DFT results

When LaIr3Ge2 [P6/mmm] (+1.5% uniaxial strain along [1-100]) is calculated with DFT-r2SCAN, the electronic density of states near the Fermi level (within about 0.2 eV) is 0.293 states/eV per atom, the strain energy is 3.295 meV/atom and the stress along the uniaxial loading direction (positive for tension) is 3.930 GPa.

We ran SevenNet-l3i5 (machine-learned potential) on hafnium zirconium carbide (HfZrC2) [P4/nmm] and found that its atomic volume is 12.9 A^3/atom.

We ran MEAM (force field) on aluminum nitride [P63/mmc] (+1.5% uniaxial strain along [11-20], other dimensions held) and found that its frequency of the lowest Γ-point optical mode (negative values denote imaginary frequencies) is 120.4 cm^-1.

We ran DFT-r2SCAN on the Au-Cu-Sn-Bi compound Au3Cu3Sn5Bi [P3m1] and found that its formation energy from the elements is -0.05 eV/atom.

When praseodymium cobalt silicide (PrCo9Si4) [I4/mcm] is calculated with DFT-PBE, the formation energy from the elements is -0.47 eV/atom.

When the Hf-Lu compound HfLu [P-6m2] (on the lattice of HfZr) is calculated with revPBE, the electronic density of states near the Fermi level (within about 0.2 eV) is 1.207 states/eV per atom and the Fermi-surface average of v_F is 2.900 10⁵ m/s.

When hafnium molybdenum nitride (HfMoN2) [P-6m2] is calculated with DFT-r2SCAN, the electronic density of states near the Fermi level (within about 0.2 eV) is 0.242 states/eV per atom and the Fermi-surface average of v_F is 2.270 10⁵ m/s.

When lutetium cobalt phosphide (LuCo3P2) [P6/mmm] is calculated with DFT-r2SCAN (remark: doubtful), the spin polarisation in the vicinity of the Fermi level is 41.84 %.

We ran DFT-PBEsol on rubidium potassium niobium oxide (RbKNb2O6) [P4/mmm] (+1.6% uniaxial strain along [001]) and found that its calculated bandgap is 1.46 eV.

When the Sc-Ta-Pd compound ScTaPd6 [P4/mmm] (+1.5% uniaxial strain along [001]) is calculated with DFT-PBEsol, the length of lattice vector a is 3.905 Å, the lattice parameter c is 7.981 Å, the crystallographic density D_x is 11.80 g/cm³, the average nearest-neighbor distance is 2.753 Å, the minimum first-shell coordination distance d_min of Sc is 2.761 Å and the maximum distance from Sc to its first-shell neighbors is 2.834 Å.

We ran DFT-PBEsol on SnSi4Ge5 [R3m] (-0.75% biaxial strain in the (0001) plane) and found that its atomic volume is 22.3 A^3/atom.

We ran LAK on YInH6O6 [P-6] and found that its atomic volume is 8.6 A^3/atom.

When Cd3BeZnSeTe4 [C222] is calculated with DFT-r2SCAN, the directionally averaged hole effective mass (harmonic mean) is 0.260 m0.

When hcp Ru [P63/mmc] (-1.5% biaxial strain in the (10-10) plane) is calculated with DFT-r2SCAN, the electronic density of states near the Fermi level (within about 0.2 eV) is 0.755 states/eV per atom, the Fermi-surface average of v_F is 6.857 10⁵ m/s, the strain energy is 14.82 meV/atom and the average in-plane normal stress (+ tensile, − compressive) is -11.65 GPa.

When InAlAsSb [P3m1] (-0.75% biaxial strain in the (10-10) plane) is calculated with DFT-PBEsol, the strain energy is 1.037 meV/atom and the average in-plane normal stress (+ tensile, − compressive) is -0.793 GPa.

Experimentally, unstrained EuBi2O4Br (P4/mmm) has a volume of 17.46 Å³/atom (diffraction). When EuBi2O4Br [P4/mmm] (-2.4% biaxial strain in the (001) plane) is calculated with PET-OMat-S (machine-learned potential), the atomic volume is 17.9 A^3/atom.

We ran DFT-PBE on BaLa3Sb3S [P-6m2] (at 1.5 GPa) and found that its ΔV/V is -3.520 %.

When the Ti-Co-Al compound TiCoAl2 [P3m1] is calculated with PW91, the net magnetization is 0.15 μ_B/atom.

When KAuS [Cmcm] is calculated with PBEsol0, the calculated minimum vertical band gap is 3.535 eV.

We ran SCAN on Pb8S6SeTe [R-3m] (remark: doubtful) and found that its m_e* is 0.16 m0.

We ran SevenNet-0 (machine-learned potential) on the Ag-Co-Sn-Bi compound Ag2Co7Sn2Bi [P3m1] (remark: without LO-TO splitting) and found that its highest Γ-point phonon frequency is 205 cm^-1.

In the lab, unstrained LiH (Fm-3m) shows a highest zone-centre phonon of 590.4 cm⁻¹ (zone-centre TO phonon). We ran DFT-PBEsol on lithium hydride [Fm-3m] (+1.8% shear strain between [110] and [001]) (remark: without LO-TO splitting) and found that its highest Γ-point phonon frequency is 630 cm^-1.

When Ta2AsP [Imm2] (+4.5% uniaxial strain along [010], other dimensions held) is calculated with DFT-PBE, the average nearest-neighbor distance is 2.592 Å, the minimum first-shell coordination distance d_min of As is 2.656 Å and the maximum distance from As to its first-shell neighbors is 2.671 Å.

We ran DFT-PBEsol on tungsten molybdenum nitride (WMoN2) [P63/mmc] (+3% uniaxial strain along [1-100]) (remark: doubtful) and found that its strain energy is 13.05 meV/atom.

We ran DFT (LDA) on the Ti-Ta-Nb-Al compound Ti4TaNb2Al9 [Pmmm] (+3% biaxial strain in the (010) plane) and found that its maximum distance from Ti to its first-shell neighbors is 2.879 Å and its ε_⊥ (normal to the (010) plane) is -1.548 %.

We ran rev-vdW-DF2 on Ga2Al2PAs3 [P-4m2] and found that its calculated bandgap is 0.96 eV.

When the Sr-La-In compound Sr2LaIn [Fm-3m] is calculated with DFT-PBE, the length of lattice vector a is 8.490 Å, the crystallographic density D_x is 4.656 g/cm³ and the average nearest-neighbor distance is 3.676 Å.

We ran DFT-PBE on SiIn [Fm-3m] and found that its electronic density of states near the Fermi level (within about 0.2 eV) is 0.476 states/eV per atom and its Fermi-surface average of v_F is 12.39 10⁵ m/s.

When TiFe [Pm-3m] is calculated with DFT-PBE (remark: without LO-TO splitting), the highest Γ-point phonon frequency is 244 cm^-1.

We ran RPBE on rock salt titanium nitride and found that its electronic density of states near the Fermi level (within about 0.2 eV) is 0.436 states/eV per atom and its Fermi-surface average of v_F is 6.876 10⁵ m/s.

We ran DFT-r2SCAN on Ti3VC2N2 [R3m] and found that its electronic density of states near the Fermi level (within about 0.2 eV) is 0.400 states/eV per atom.

In the lab, Fe3Pt (Pm-3m) shows an ordered moment of 2.7 μB (Cu3Au type, for Fe, 4.2 K, atomically ordered). We ran DFT-PBE on L12 Fe3Pt [Pm-3m] and found that its electronic density of states near the Fermi level (within about 0.2 eV) is 1.121 states/eV per atom, its Fermi-surface average of v_F is 3.091 10⁵ m/s, its spin polarisation in the vicinity of the Fermi level is -60.82 % and its maximum atom-resolved spin moment is 2.719 μ_B.